formula; symmetry; system; experiment; functional; remark; result
γ-titanium aluminide; P4/mmm; external pressure of 15 GPa; -; DFT-PBEsol; -; "density of states within about 0.2 eV of the Fermi level 0.846 states/eV per atom; mean Fermi velocity 3.929 10⁵ m/s; Drude plasma energy (mean over directions) 5.338 eV; Drude plasma energy (in the basal plane) 5.505 eV; Drude plasma energy (along c) 4.989 eV; resistivity times mean free path, ρλ (mean over directions) 7.840 10⁻¹⁶ Ω m²"
CrC₂; P6₂22; -; -; DFT-r2SCAN; -; density of states within about 0.2 eV of the Fermi level 0.493 states/eV per atom
NiMo; Pm3̄m; -; -; DFT (LDA); -; "density of states within about 0.2 eV of the Fermi level 1.545 states/eV per atom; mean Fermi velocity 3.345 10⁵ m/s"
HfTiSi; F4̄3m; -; -; DFT-r2SCAN; doubtful: the run may have ended in a false, metastable or unconverged electronic or spin state; "density of states within about 0.2 eV of the Fermi level 2.305 states/eV per atom; mean Fermi velocity 1.733 10⁵ m/s; largest spin moment on one atom 0.000 μB"
Cu3Au-type ScPt₃; -; -; -; DFT-PBEsol; -; "density of states within about 0.2 eV of the Fermi level 0.672 states/eV per atom; mean Fermi velocity 3.925 10⁵ m/s; Drude plasma energy (mean over directions) 4.859 eV; resistivity times mean free path, ρλ (mean over directions) 10.30 10⁻¹⁶ Ω m²"
delta′-dititanium nitride; I4₁/amd; -; -; DFT-PBEsol; -; "density of states within about 0.2 eV of the Fermi level 0.411 states/eV per atom; Drude plasma energy (mean over directions) 3.046 eV; Drude plasma energy (in the basal plane) 3.204 eV; Drude plasma energy (along c) 2.702 eV; resistivity times mean free path, ρλ (mean over directions) 18.16 10⁻¹⁶ Ω m²; resistivity times mean free path, ρλ (in the basal plane) 15.94 10⁻¹⁶ Ω m²"
Nb₂Hf₂C₃; I4/mmm; -; -; optB88-vdW; -; density of states within about 0.2 eV of the Fermi level 0.644 states/eV per atom
hexagonal tantalum diboride; -; -; -; DFT-PBE; -; "density of states within about 0.2 eV of the Fermi level 0.355 states/eV per atom; mean Fermi velocity 8.450 10⁵ m/s"
NbZr₂CN₂; P3m1; -; -; DFT-PBEsol; -; "density of states within about 0.2 eV of the Fermi level 0.311 states/eV per atom; shear modulus (Hill average) 175.9 GPa; Young's modulus (Hill average) 435.7 GPa; elastic constant C11 500.7 GPa; elastic constant C12 143.4 GPa; elastic constant C13 186.8 GPa"
cubic antiperovskite MgCNi₃; -; external pressure of 12 GPa; MgCNi3 (Pm-3m) at ambient pressure: plasma energy = 2.11 eV (polycrystal, 300 K, Drude-Lorentz fit to infrared conductivity); DFT-r2SCAN; -; "density of states within about 0.2 eV of the Fermi level 0.815 states/eV per atom; Drude plasma energy (mean over directions) 3.618 eV; resistivity times mean free path, ρλ (mean over directions) 10.43 10⁻¹⁶ Ω m²"
CsCl-type LaZn; Pm3̄m; -; -; DFT-r2SCAN; -; "density of states within about 0.2 eV of the Fermi level 1.011 states/eV per atom; mean Fermi velocity 4.050 10⁵ m/s; Drude plasma energy (mean over directions) 4.756 eV; resistivity times mean free path, ρλ (mean over directions) 12.10 10⁻¹⁶ Ω m²"
NaCl-type scandium arsenide; -; -; -; DFT-r2SCAN; -; "density of states within about 0.2 eV of the Fermi level 0.108 states/eV per atom; shear modulus (Hill average) 61.29 GPa; Young's modulus (Hill average) 150.5 GPa; elastic constant C11 205.0 GPa; elastic constant C12 35.50 GPa; elastic constant C44 49.23 GPa"
ScPt₂; Fd3̄m; -; -; DFT-PBEsol; -; "density of states within about 0.2 eV of the Fermi level 0.824 states/eV per atom; shear modulus (Hill average) 93.04 GPa; Young's modulus (Hill average) 242.0 GPa; elastic constant C11 292.2 GPa; elastic constant C12 157.2 GPa; elastic constant C44 115.3 GPa"
A15 Nb3Sn; Pm-3n; -; -; SCAN; -; density of states within about 0.2 eV of the Fermi level 1.379 states/eV per atom
epsilon-titanium hydride; I4/mmm; external pressure of 5 GPa; -; DFT-PBEsol; -; "density of states within about 0.2 eV of the Fermi level 0.335 states/eV per atom; mean Fermi velocity 2.745 10⁵ m/s; Drude plasma energy (mean over directions) 3.306 eV; Drude plasma energy (in the basal plane) 3.222 eV; Drude plasma energy (along c) 3.467 eV; resistivity times mean free path, ρλ (mean over directions) 15.05 10⁻¹⁶ Ω m²"
body-centered cubic sodium; -; external pressure of 2 GPa; "Na (Im-3m) at ambient pressure: C12 = 6.33 GPa (single crystal, 298 K); Na (bcc, Im-3m) at ambient pressure: shear modulus = 2.52 GPa, Young's modulus = 6.8 GPa; Na (cubic, Im-3m) at ambient pressure: C11 = 7.3 GPa (single crystal, 298 K, adiabatic)"; DFT (LDA); -; "density of states within about 0.2 eV of the Fermi level 0.396 states/eV per atom; mean Fermi velocity 11.35 10⁵ m/s; shear modulus (Hill average) 4.67 GPa; Young's modulus (Hill average) 12.82 GPa; elastic constant C11 18.77 GPa; elastic constant C12 15.96 GPa"
Ti₃AlC; Pm3̄m; -; -; DFT-PBE; -; density of states within about 0.2 eV of the Fermi level 0.609 states/eV per atom
D022 titanium trialuminide; -; -; -; PW91; -; "density of states within about 0.2 eV of the Fermi level 0.435 states/eV per atom; mean Fermi velocity 4.606 10⁵ m/s"
Pd; Fm-3m; at 8 GPa; Pd (Fm-3m) at ambient pressure: plasma energy = 6.5 eV (crystalline, Drude range up to 0.16 eV, damping 0.16 eV, optical); WC; -; "density of states within about 0.2 eV of the Fermi level 2.048 states/eV per atom; mean Fermi velocity 3.098 10⁵ m/s; Drude plasma energy (mean over directions) 7.743 eV; resistivity times mean free path, ρλ (mean over directions) 3.936 10⁻¹⁶ Ω m²"
full-Heusler HfNi₂Sn; Fm3̄m; -; -; PBEsol+SOC; -; "density of states within about 0.2 eV of the Fermi level 0.543 states/eV per atom; mean Fermi velocity 3.934 10⁵ m/s"
ZrGa3; I4/mmm; -; -; DFT-r2SCAN; -; "density of states within about 0.2 eV of the Fermi level 0.256 states/eV per atom; mean Fermi velocity 8.023 10⁵ m/s; Drude plasma energy (mean over directions) 5.268 eV; Drude plasma energy (in the basal plane) 5.424 eV; Drude plasma energy (along c) 4.942 eV; resistivity times mean free path, ρλ (mean over directions) 15.45 10⁻¹⁶ Ω m²"
Pt₃Cu; Pm3̄m; fixed Au₃Cu cell; -; DFT-PBEsol; doubtful; density of states within about 0.2 eV of the Fermi level 0.957 states/eV per atom
Heusler ScCu₂Al; -; fixed ScCu₂Ga cell; -; DFT-PBEsol; -; "density of states within about 0.2 eV of the Fermi level 0.385 states/eV per atom; mean Fermi velocity 5.637 10⁵ m/s; shear modulus (Hill average) 56.38 GPa; Young's modulus (Hill average) 147.3 GPa; elastic constant C11 173.3 GPa; elastic constant C12 103.0 GPa"
Ru₂RhNi; P3m1; -; -; DFT-r2SCAN; -; "density of states within about 0.2 eV of the Fermi level 1.121 states/eV per atom; mean Fermi velocity 3.579 10⁵ m/s; Drude plasma energy (mean over directions) 6.574 eV; Drude plasma energy (in the basal plane) 6.801 eV; Drude plasma energy (along c) 6.095 eV; resistivity times mean free path, ρλ (mean over directions) 5.634 10⁻¹⁶ Ω m²"